Formula & Space group & Case & Theory & Result & measured \\
\hline
ZrVN₂ & #59 & - & PET-OMat-S (machine-learned potential) & lowest zone-center optical phonon frequency (negative if imaginary) 176.9 cm-1 & - \\
GeSi5 & P3m1 & - & optB88-vdW & lowest zone-center optical phonon frequency (negative if imaginary) 87.37 cm-1 & - \\
InCoO3 & P63/mmc & - & MACE-MPA-0 (machine-learned potential) & lowest zone-center optical phonon frequency (negative if imaginary) -71.65 cm-1 & - \\
In₃AlO₆ & #8 & - & MACE-MPA-0 (machine-learned potential) & lowest zone-center optical phonon frequency (negative if imaginary) -89.38 cm-1 & - \\
ScAlAs₂ & #160 & - & PET-OMat-S (machine-learned potential) & lowest zone-center optical phonon frequency (negative if imaginary) 47.40 cm-1 & - \\
GeSi₇ & #25 & - & Tersoff (force field) & lowest zone-center optical phonon frequency (negative if imaginary) 137.0 cm-1 & - \\
ceria (CeO₂) & #225 & +4.5% shear deformation between [110] and [001] & DFT-PBE & lowest zone-center optical phonon frequency (negative if imaginary) 247.1 cm-1; mean high-frequency relative permittivity 7.906; direction-averaged n(0) 2.812 & unstrained CeO2 (Fm-3m): electronic permittivity = 5.31 (single crystal, transmissivity and reflectivity), refractive index = 2.18 (at 550 nm) \\
Pb₂CdS₂Se & #156 & - & DFT-PBEsol & lowest zone-center optical phonon frequency (negative if imaginary) 48.70 cm-1 & - \\